First-principles data

Within r2SCAN+rVV10, the hafnium tin sulfide HfSnS<sub>4</sub> (P2/m) (remark: without LO-TO splitting) is found to have an ω<sub>max</sub>(Γ) of 334 cm^-1. In the lab, CuS2 (Pa-3) shows a highest zone-centre phonon of 512 cm⁻¹ (powder, Raman scattering in a diamond anvil cell). the copper sulfide CuS<sub>2</sub> (Pnnm) was studied in r²SCAN (remark: without LO-TO splitting), where its ω<sub>max</sub>(Γ) equals 523 cm^-1. LaRhSbO6 (P312) was studied in r²SCAN (remark: without LO-TO splitting), where its ω<sub>max</sub>(Γ) equals 676 cm^-1. Within r2SCAN+rVV10, ordered Sr<sub>0.75</sub>Ca<sub>0.25</sub>S (P4/mmm) (remark: without LO-TO splitting) is found to have an ω<sub>max</sub>(Γ) of 286 cm^-1. the strontium iron fluoride SrFeF<sub>4</sub> (I4/mcm) was studied in r2SCAN+U (remark: without LO-TO splitting), where its ω<sub>max</sub>(Γ) equals 462 cm^-1. Within r2SCAN+rVV10, Sb<sub>2</sub>SiTe<sub>4</sub> (R-3m) (remark: has imaginary modes; without LO-TO splitting) is found to have an ω<sub>max</sub>(Γ) of 231 cm^-1. Cu(OH)F (P21/c) was studied in r2SCAN+rVV10 (remark: without LO-TO splitting), where its ω<sub>max</sub>(Γ) equals 3166 cm^-1. Within r²SCAN, NaSr3RuO6 (R-3c) (remark: without LO-TO splitting) is found to have an ω<sub>max</sub>(Γ) of 652 cm^-1. the manganese indium chromium selenide MnInCrSe<sub>3</sub> (Cmcm) was studied in r²SCAN (remark: without LO-TO splitting), where its ω<sub>max</sub>(Γ) equals 282 cm^-1. Within r2SCAN+rVV10, the potassium yttrium tin bromide KYSnBr<sub>6</sub> (P-31c) (remark: has imaginary modes; without LO-TO splitting) is found to have an ω<sub>max</sub>(Γ) of 215 cm^-1. CsHMnO<sub>10</sub>P<sub>3</sub> (C2) was studied in r2SCAN+U (remark: has imaginary modes; without LO-TO splitting), where its ω<sub>max</sub>(Γ) equals 1345 cm^-1. Li<sub>14</sub>N<sub>6</sub>O<sub>3</sub>P<sub>2</sub> (P-3) was studied in r²SCAN (remark: without LO-TO splitting), where its ω<sub>max</sub>(Γ) equals 965 cm^-1. CrAsTe (Pca21) was studied in r²SCAN (remark: without LO-TO splitting), where its ω<sub>max</sub>(Γ) equals 257 cm^-1. Y3Ta2N6 (I4/mmm) was studied in r²SCAN (remark: has imaginary modes; without LO-TO splitting), where its ω<sub>max</sub>(Γ) equals 826 cm^-1. Measurements on VO2 (low-temperature phase, P21/c) find a highest zone-centre phonon of 710 cm⁻¹ (infrared-active, E perpendicular to a_m, infrared spectroscopy). Within r2SCAN+U, VO2 (C2/c) (remark: without LO-TO splitting) is found to have an ω<sub>max</sub>(Γ) of 899 cm^-1. Within r²SCAN, Al<sub>4</sub>OSi<sub>6</sub>Sr<sub>10</sub> (Immm) (remark: has imaginary modes; without LO-TO splitting) is found to have an ω<sub>max</sub>(Γ) of 385 cm^-1. Within r²SCAN, BaSr7Ti8O24 (Pm-3m) (remark: has imaginary modes; without LO-TO splitting) is found to have an ω<sub>max</sub>(Γ) of 830 cm^-1. Within r²SCAN, ordered MgSe<sub>0.5</sub>S<sub>0.5</sub> (P-4m2) (remark: without LO-TO splitting) is found to have an ω<sub>max</sub>(Γ) of 332 cm^-1. When FeSO4·H2O (C2/c) is measured, the highest zone-centre phonon is 3391 cm⁻¹ (powder, 295 K, FTIR transmission in KBr). kieserite-type FeSO<sub>4</sub>·H<sub>2</sub>O was studied in r2SCAN+U (remark: without LO-TO splitting), where its ω<sub>max</sub>(Γ) equals 3430 cm^-1. the strontium lanthanum aluminum oxide SrLaAlO<sub>4</sub> (I4mm) was studied in r²SCAN (remark: without LO-TO splitting), where its ω<sub>max</sub>(Γ) equals 659 cm^-1. Y5Ge4 (Cmce) was studied in r²SCAN (remark: without LO-TO splitting), where its ω<sub>max</sub>(Γ) equals 195 cm^-1. As measured, BaTiO3 (P4mm) has a highest zone-centre phonon of 515 cm⁻¹ (single crystal, Raman). Within r²SCAN, the barium titanium oxide BaTiO<sub>3</sub> (C2/c) (remark: without LO-TO splitting) is found to have an ω<sub>max</sub>(Γ) of 768 cm^-1. In the lab, Cs3I9Sb2 (layered polymorph, P-3m1) shows a highest zone-centre phonon of 166.3 cm⁻¹ (powder, 300 K, Raman spectroscopy). Cs<sub>3</sub>I<sub>9</sub>Sb<sub>2</sub> (P6<sub>3</sub>/mmc) was studied in r2SCAN+rVV10 (remark: without LO-TO splitting), where its ω<sub>max</sub>(Γ) equals 173 cm^-1. Within r2SCAN+rVV10, ordered CdSe<sub>0.5</sub>S<sub>0.5</sub> (P-4m2) (remark: without LO-TO splitting) is found to have an ω<sub>max</sub>(Γ) of 254 cm^-1. Within r²SCAN, α-Cl<sub>3</sub>NY<sub>2</sub> (remark: without LO-TO splitting) is found to have an ω<sub>max</sub>(Γ) of 636 cm^-1. K<sub>2</sub>MnP<sub>2</sub>S<sub>6</sub> (P2<sub>1</sub>/c) was studied in r2SCAN+rVV10 (remark: without LO-TO splitting), where its ω<sub>max</sub>(Γ) equals 608 cm^-1. the indium tantalum oxide InTa<sub>3</sub>O<sub>9</sub> (P2<sub>1</sub>/m) was studied in r²SCAN (remark: has imaginary modes; without LO-TO splitting), where its ω<sub>max</sub>(Γ) equals 962 cm^-1. the barium niobium oxide BaNb<sub>8</sub>O<sub>14</sub> (Pbam) was studied in r²SCAN (remark: without LO-TO splitting), where its ω<sub>max</sub>(Γ) equals 731 cm^-1. the holmium chromium silicide HoCr<sub>2</sub>Si<sub>2</sub> (I4/mmm) was studied in r²SCAN (remark: without LO-TO splitting), where its ω<sub>max</sub>(Γ) equals 413 cm^-1. Within r2SCAN+U, NiFeGaO4 (Imma) (remark: without LO-TO splitting) is found to have an ω<sub>max</sub>(Γ) of 715 cm^-1. LiZn(SO4)F (Pnma) was studied in r²SCAN (remark: without LO-TO splitting), where its ω<sub>max</sub>(Γ) equals 1201 cm^-1. Within r²SCAN, As<sub>2</sub>Cu<sub>3</sub>KO<sub>10</sub> (C2/m) (remark: has imaginary modes; without LO-TO splitting) is found to have an ω<sub>max</sub>(Γ) of 862 cm^-1.